DFT results

crystal, space group, system, functional, remark, result, experimental value
holmium cobaltite, No. 62, -, vdW-DF-cx, -, atomic volume 10.0 Å³/atom, volume 10.27 Å³/atom (diffraction)
CaMg2Bi2, No. 164, -, AM05, -, E_f -0.53 eV/atom, -
AlB2-type YB2, P6/mmm, -, r²SCANh, -, atomic volume 12.1 Å³/atom, volume 12.12 Å³/atom (diffraction)
Bi12SiO20, I23, -, revPBE, -, B0 40 GPa, "bulk modulus 63 GPa (powder, synchrotron X-ray diffraction under pressure)"
Gd4GaSbS9, No. 41, -, "HSE06, corrected for spin-orbit coupling", -, calculated VBM–CBM gap 3.09 eV, band gap 2.41 eV (orthorhombic)
wulfenite (lead(II) molybdate), No. 88, -, r²SCANh, -, C33 101 GPa; C44 27.3 GPa; C66 39.7 GPa, "C33 95.2 GPa (experiment of Gabrielyan 1975), C44 26.7 GPa (wulfenite, 298 K), C66 35.4 GPa (wulfenite, single crystal, 298 K)"
TmAu2, No. 139, -, r²SCAN+rVV10, -, atomic volume 19.6 Å³/atom, volume 19.69 Å³/atom (diffraction)
Pb3Bi(PO4)3, Cc, on the r2SCAN structure, r²SCAN0, -, calculated VBM–CBM gap 6.12 eV, -
spinel ZnCr2S4, Fd-3m, -, vdW-DF2, in its own antiferromagnetic order, magnetization M 0.00 μB per atom, "saturation moment per atom 0.8571 μB (single crystal, in a saturating field, 1.5 K, pulsed-field magnetisation)"
thorium oxytelluride, No. 129, -, r²SCAN+D4, -, E_f -2.93 eV/atom, -
BaMnO3, P63mc, -, r²SCAN0, -, site-resolved spin magnetic moment of Mn 2.60 Bohr magnetons, "BaMnO3 (hexagonal, P63/mmc): ordered moment 3 μB (for Mn, 1.8 K)"
o-lithium tetrahydroborate, -, -, HSE, -, lattice parameter a 7.228 angstrom; b 4.375 angstrom; c 6.565 angstrom, -
PtSe2, P-3m1, -, revPBE+D3, "the same as without the splitting, since it is a metal in revPBE+D3", ω_max(Γ) with LO-TO splitting 220 cm-1, -
CaTe2O5, No. 14, -, revPBE+D3, -, calculated VBM–CBM gap 3.27 eV, -
sodium bromate, No. 198, -, vdW-DF-cx, -, isotropic shear modulus 17.8 GPa; Young's modulus (isotropic average) 44.1 GPa; Poisson's ratio of a randomly oriented polycrystal 0.237; C11 56.6 GPa; C12 13.7 GPa; C13 13.7 GPa, "shear modulus 16.69 GPa (cubic, single crystal, 300 K, Hill average of single-crystal constants, adiabatic, ultrasonic pulse), Poisson's ratio 0.263 (cubic, single crystal, 300 K, Hill average of single-crystal constants, adiabatic, ultrasonic pulse), C11 54.5 GPa (cubic, single crystal, 298 K), C12 17 GPa (single crystal, 298 K, ultrasonic)"
molybdenum tribromide, No. 59, -, B3LYP, it relaxed far from the starting structure, lattice parameter a 6.397 angstrom; b 19.660 angstrom; c 11.290 angstrom, "a = 6.077, b = 11.442, c = 6.605 Å (298 K, diffraction, on the paper's own axes)"
gamma-cuprous bromide, -, -, revPBE+D3, -, ε_inf 5.89, electronic permittivity 4.08 (square of refractive index)
YMO, No. 185, -, r²SCAN, -, lattice parameter a 6.117 angstrom; c 11.453 angstrom, "a = 6.125, c = 11.41 Å (hexagonal)"
KCu3S2, No. 12, -, rev-vdW-DF2, -, calculated VBM–CBM gap 0.44 eV, "band gap 1.46 eV (powder, UV-vis absorption)"
cubic potassium cobalt trifluoride, -, -, GGA-PBE, -, ε_inf 3.01, electronic permittivity 2.25 (cubic perovskite)
9R-BaRuO3, R-3m, -, revPBE+D3, "the same as without the splitting, since it is a metal in revPBE+D3", ω_max(Γ) with LO-TO splitting 624 cm-1, -
Na2ZnGe2Se6, No. 140, -, r²SCANh, -, E_f -0.76 eV/atom, -
NaI, Fm-3m, -, r²SCAN0, -, static dielectric constant ε0 7.0, static permittivity 7.28 (NaCl type)
rock-salt lead(II) telluride, -, on the r2SCAN+rVV10 structure, DD-r²SCANH, "without spin–orbit coupling, which may invert its bands", calculated VBM–CBM gap 1.19 eV, "band gap 0.19 eV (rock salt, 4 K, earlier experiment)"